DFT results

Task: estimate the PBE result for orthorhombic Pt4Co2Ge3 (Amm2, orthorhombic).
Answer: longest Ge bond length in the first coordination shell 2.840 Å

Task: estimate the PBE result for LaRu2As2 (I4/mmm).
Answer: crystallographic density Dx 8.492 g/cm3, ⟨dNN⟩ 2.617 Å, length of lattice vector a 4.205 Å, unit-cell edge length c 10.86 Å and average nearest-neighbor distance at the 4-coordinate Ru site 2.442 Å
Experiment gives LaRu2As2 (I4/mmm) a = 4.183, c = 10.59 Å (polycrystal).

Q: What does PBEsol give for hexagonal La2CoNi7Zn2 (P-6m2, hexagonal) (+1% biaxial strain parallel to (0001))?
A: The N(E) within ~0.4 eV of EF is 0.899 states/eV per atom, the spin polarization near the Fermi level is -28.47 %, the maximum spin magnetic moment on a single atom is 1.048 Bohr magnetons, the energy relative to the unstrained structure is 1.964 meV/atom and the average in-plane normal stress (+ tensile, − compressive) is 2.244 GPa.

Task: estimate the PBEsol result for rhombohedral NiPd (R-3m, rhombohedral).
Answer: atomic volume 12.7 Å3/atom

Q: What does PBEsol give for tetragonal niobium phosphide (NbP) (I4_1md, tetragonal)?
A: The atomic volume is 15.5 Å3/atom.

Q: What does PBE+D3(BJ) give for trigonal W2Mo2S7Se (P3m1, trigonal) (+2% biaxial strain parallel to (0001)) (remark: doubtful: the gap is so narrow that the bands may be inverted)?
A: The mh* (harmonic average over directions) is 0.754 m₀.

Q: What does PBEsol give for orthorhombic Ti2CrSi6 (C222, orthorhombic)?
A: The N(E) within ~0.2 eV of EF is 0.357 states/eV per atom.

Task: estimate the HSE06 result for ScBiAl2O6 (P4/mmm).
Answer: calculated electronic band gap 3.44 eV

Task: estimate the r2SCAN result for cubic strontium metavanadate (SrV2O6) (Fm-3m, cubic).
Answer: calculated Eg^dir 0.188 eV

Task: estimate the rSCAN result for a sheet of Re2Mo2S5Se3 (remark: doubtful).
Answer: ionization energy 4.63 eV

Q: What does PBE give for KAu5 (P6/mmm)?
A: The atomic volume is 22.1 Å3/atom.
Measurements on KAu5 (P6/mmm) find a volume of 20.75 Å³/atom (diffraction).

Task: estimate the r2SCAN result for monoclinic arsenic (As) (C2/m, monoclinic).
Answer: N(E) within ~0.4 eV of EF 0.346 states/eV per atom

Q: What does PBEsol give for Pt4SiGe3 (Pm) (+1% biaxial strain in the (100) plane)?
A: The atomic volume is 16.0 Å3/atom.

Q: What does r2SCAN give for wurtzite zinc(II) selenide?
A: The electron effective mass is 0.13 m₀.
In the lab, ZnSe (F-43m) shows an electron mass of 0.14 m_e (298 K).

Q: What does PET-OMat-S (machine-learned potential) give for orthorhombic HCoSe2 (Cmcm, orthorhombic)?
A: The bulk modulus B0 is 77 GPa.

Task: estimate the HSE06@PBE result for rhombohedral magnesium metastannate (MgSnO3) (R32, rhombohedral) (under uniaxial strain of -2.4% in the [11-20] direction).
Answer: calculated Eg^dir 4.048 eV

Q: What does r2SCAN give for hcp hafnium (remark: doubtful)?
A: The ⟨vF⟩ is 4.286 10⁵ m/s.

Task: estimate the PET-OMat-S (machine-learned potential) result for rhombohedral Co3PdSi4 (R3, rhombohedral) (-2% biaxial strain parallel to (10-10)).
Answer: atomic volume 11.4 Å3/atom

Task: estimate the r2SCAN+D3(BJ) result for trigonal In5Ga3Se8 (P3m1, trigonal) ([0001], [1-100] shear strain component = +3.6%).
Answer: ⟨dNN⟩ 2.576 Å, shortest Ga–neighbor distance in the first coordination shell 2.507 Å and longest Ga bond length in the first coordination shell 2.613 Å

Task: estimate the LDA result for trigonal lanthanum titanium trioxide (LaTiO3) (P3m1, trigonal) (keeping the LaYO3 lattice).
Answer: magnetization M 0.16 μB/atom
In experiments on unstrained LaTiO3 (phase not stated), the saturation moment per atom is 0.0014 μB (polycrystal, 4.2 K, weak ferromagnet, approximate value).

Q: What does PBE give for hexagonal lanthanum disilicide (LaSi2) (P6/mmm, hexagonal) (remark: doubtful)?
A: The ⟨vF⟩ is 5.319 10⁵ m/s.

Task: estimate the PBE result for monoclinic Mg2SnGeN4 (Pc, monoclinic) (under uniaxial strain of -2% in the [001] direction).
Answer: mh* (harmonic average over directions) 0.533 m₀

Q: What does PBEsol give for BaCaHf2O6 (P4/mmm) (on the lattice of BaCaTi2O6) (remark: doubtful)?
A: The mh* (harmonic average over directions) is 1.132 m₀.

Q: What does LDA give for trigonal Ge3SiC2 (P3m1, trigonal)?
A: The atomic volume is 14.9 Å3/atom.

Q: What does revPBE give for trigonal PtCu2 (P-3m1, trigonal) (+0.5% biaxial strain parallel to (0001))?
A: The N(E) within ~0.2 eV of EF is 0.387 states/eV per atom, the ⟨vF⟩ is 7.852 10⁵ m/s, the energy relative to the unstrained structure is 0.678 meV/atom and the average in-plane normal stress (+ tensile, − compressive) is 1.501 GPa.

Task: estimate the optB88-vdW result for CsCl-type ruthenium monosilicide (remark: without LO-TO splitting).
Answer: highest phonon wavenumber at q = 0 (without LO–TO splitting) 194 1/cm

Task: estimate the PBE+D3(BJ) result for orthorhombic silicon disulfide (under uniaxial strain of -0.75% in the [010] direction).
Answer: longest Si bond length in the first coordination shell 2.140 Å and strain averaged over the two transverse directions 0.297 %

Task: estimate the MACE-MPA-0 (machine-learned potential) result for Li2TaNbO6 (R-3).
Answer: Voigt–Reuss–Hill shear modulus 95.43 GPa, Young's modulus (Voigt–Reuss–Hill average) 233.7 GPa, second-order elastic constant C11 266.2 GPa, second-order elastic constant C12 56.12 GPa, second-order elastic constant C13 94.57 GPa and second-order elastic constant C33 250.2 GPa

Q: What does rev-vdW-DF2 give for herzenbergite (tin(II) sulfide) (+3% biaxial strain parallel to (100))?
A: The energy relative to the unstrained structure is 10.29 meV/atom and the average in-plane normal stress (+ tensile, − compressive) is 2.134 GPa.

Task: estimate the PBEsol result for monoclinic Hg2CrO4 (C2/c, monoclinic).
Answer: mh* (harmonic average over directions) 0.574 m₀

Task: estimate the LDA result for β-silicon nitride (+3% biaxial strain parallel to (11-20)).
Answer: mh* (harmonic average over directions) 0.982 m₀

Q: What does PET-OMat-S (machine-learned potential) give for WTa3O8 (Cmmm) (+3% biaxial strain in the (001) plane, other dimensions held)?
A: The energy relative to the unstrained structure is 34.22 meV/atom and the average in-plane normal stress (+ tensile, − compressive) is 13.87 GPa.